Simulation summary

CHgN$_{2}$ [P2$_{1}$/c], under biaxial strain of +3% in the (010) plane, other dimensions fixed | HSE06 hybrid DFT | calculated minimum direct energy gap 3.449 eV
MgNb$_{2}$O$_{6}$ [C2/m], constrained to the MgV$_{2}$O$_{6}$ lattice | r2SCAN meta-GGA | calculated minimum direct energy gap 4.563 eV [observed: unstrained MgNb2O6 (Pbcn): optical gap = 4.2 eV (single crystal, 15 K, optical absorption edge)]
Ag$_{3}$C$_{6}$LiNa$_{2}$ [R32], +2.25% [11$\bar{2}$0] uniaxial strain | DD-RSH-CAM | calculated minimum direct energy gap 4.740 eV
ordered Al$_{0.25}$In$_{0.75}$P$_{0.75}$Sb$_{0.25}$ [Pm], +1.2% [100] uniaxial strain | PBE0 | calculated minimum direct energy gap 1.474 eV
Au$_{3}$RbTe$_{2}$ [P$\bar{3}$m1] | DFT-LDA (remark: doubtful: it relaxed to a cell whose proportions differ from the given one's by over 8%) | calculated minimum direct energy gap 1.240 eV
rock-salt CaO, pressurized to 12 GPa | CAM-B3LYP | calculated minimum direct energy gap 8.967 eV [observed: CaO (NaCl structure, Fm-3m) at ambient pressure: smallest direct gap = 6.88 eV (2 K, at X)]
ordered ZnS$_{0.25}$Se$_{0.25}$Te$_{0.5}$ [Cm], -3% [010] uniaxial strain | DD-r2SCANH | calculated minimum direct energy gap 1.487 eV
B$_{2}$NP [Pmn2$_{1}$] | DFT (PBEsol) | calculated minimum direct energy gap 0.633 eV